Computed values

| compound | symmetry | case | method | remark | result | lab value |
|---|---|---|---|---|---|---|
| Zr3Ag3Zn2 | Pmm2 | - | PET-OMat-S (machine-learned potential) | - | volume 19.1 Å³/atom | - |
| ordered Ge₀.₅Si₂.₅N₄ | #82 | +2% isotropic strain within the (110) plane | DFT-LDA | - | mean electron effective mass 0.73 m_e | - |
| GeSi₂N₄ | #11 | -1.2% isotropic strain within the (001) plane | PET-MAD-S 1.6 (machine-learned potential) | - | volume 10.8 Å³/atom | - |
| InAl3PAs3 | Cm | - | DFT (r2SCAN) | - | calculated band gap 1.75 eV | - |
| MgNb2O6 | Cmmm | - | SevenNet-0 (machine-learned potential) | - | bulk modulus 161 GPa | - |
| Zr₂Ge₂SO | #99 | - | DFT (PBE) | - | lattice constant a 3.493 Å; lattice constant c 8.048 Å; density 6.354 g/cm³; mean distance to the nearest neighbour 2.540 Å | - |
| Ti₃Ir₃GeSi₂ | #189 | - | r²SCAN+rVV10 | - | formation energy -0.95 eV/atom | - |
| ordered Al₀.₆Ga₀.₄P | #160 | - | PET-OMat-S (machine-learned potential) | - | formation energy -0.55 eV/atom | - |
| lithium iridate (Li₂IrO₃) | #12 | - | DFT (r2SCAN) | - | calculated band gap 0.59 eV | - |
| Co-Au-Ga-Al compound CoAuGa₂Al₂ | #166 | - | MACE-MPA-0 (machine-learned potential) | - | formation energy -0.31 eV/atom | - |
| Si6GeSn5 | P3m1 | - | DFT (PBEsol) | without LO-TO splitting | highest zone-center phonon frequency 450 cm-1 | - |
| K-Co-Ni-In compound KCoNiIn₉ | #187 | -1.2% isotropic strain within the (10-10) plane | DFT (PBE) | doubtful: the k-mesh, or the interpolation on it, may be too coarse | density of states within about 0.4 eV of the Fermi level 0.320 states/eV per atom | - |
| LiAuSb | F-43m | - | DFT-LDA | - | density of states at the Fermi level 0.397 states/eV per atom; mean Fermi velocity 8.481 10⁵ m/s | - |
| Cd₇S₄Se₃ | #160 | - | PET-OMAD-S+D3(BJ) (machine-learned potential) | - | bulk modulus 61 GPa | - |
| C14 Laves phase TiFe₂ | #194 | uniaxial strain ε = +3% along [11-20] | RPBE | - | density of states within about 0.4 eV of the Fermi level 1.200 states/eV per atom; spin polarisation near the Fermi level -9.28 %; largest spin moment on one atom 1.352 μB | TiFe2 (P63/mmc): ordered moment 1.4 μB (for Fe, the largest, on the 6h site, at 4 K) |
| titanium aluminide (TiAl) | #187 | +1% isotropic strain within the (0001) plane | DFT (PBE) | - | volume 16.9 Å³/atom | - |
| niobium tungsten sulfide NbW₂S₆ | - | nanosheet, ε_biax = -2% in plane | r²SCAN+rVV10 | - | work function 5.93 eV | - |
| Cr₂Si₂O₇ | #12 | - | PBE+U | - | volume 10.9 Å³/atom | - |
| PbSi5C6 | P3m1 | - | DFT (PBE) | doubtful: the gap is so narrow that the bands may be inverted | hole mass (harmonic mean over directions) 0.626 m_e | - |
| alpha-zirconium | #194 | - | DFT-LDA | - | lowest optical phonon at the zone centre (negative if imaginary) 52.20 cm⁻¹ | - |
| aluminum gallium sulfide AlGaS₃ | #155 | - | MACE-MPA-0 (machine-learned potential) | without LO-TO splitting | highest zone-center phonon frequency 350 cm-1 | - |
| Cs₂AgAsBr₆ | #225 | - | PET-OMat-S (machine-learned potential) | - | bulk modulus 24 GPa | - |
| SiSn | P63mc | -1% uniaxial strain along [1-100] | GFN1-xTB (tight binding) | - | volume 27.4 Å³/atom | - |
| iron cobalt aluminum arsenide FeCoAl₂As₂ | #166 | -1% isotropic strain within the (11-20) plane | DFT (PBE) | - | density of states within about 0.2 eV of the Fermi level 0.651 states/eV per atom; spin polarisation near the Fermi level -27.02 %; largest spin moment on one atom 0.333 μB; energy relative to the unstrained cell 2.111 meV/atom; mean in-plane stress, positive in tension -2.153 GPa | - |
| beta-strontium disilicide | - | - | DFT (PBE) | - | volume 23.0 Å³/atom | volume 22.63 Å³/atom (diffraction) |
| Mg2STe | P4/mmm | at 2 GPa | DFT (PBEsol) | - | volume 21.2 Å³/atom | - |
| yttrium scandium aluminum nitride YSc₃AlN₅ | #8 | - | DFT (PBE) | doubtful: the gap is so narrow that the bands may be inverted | mean electron effective mass 0.27 m_e | - |
| cubic SrMoO3 | Pm-3m | - | DFT (PBEsol) | - | volume 12.3 Å³/atom | - |
| ZrGeSi2O8 | C2 | - | MS2 | doubtful | hole mass (harmonic mean over directions) 3.300 m_e | - |
| ordered GaAs₀.₇₅P₀.₂₅ | #8 | - | DFT-LDA | - | calculated smallest direct gap 0.680 eV | GaAs0.75P0.25 (alloy, F-43m): band gap 1.72 eV (film, photoluminescence) |
| geikielite (magnesium titanate) | #148 | - | DFT-LDA | - | calculated band gap 3.65 eV | band gap 3.7 eV (geikielite) |
| AlBP2 | P-3m1 | - | DFT-LDA | - | volume 14.4 Å³/atom | - |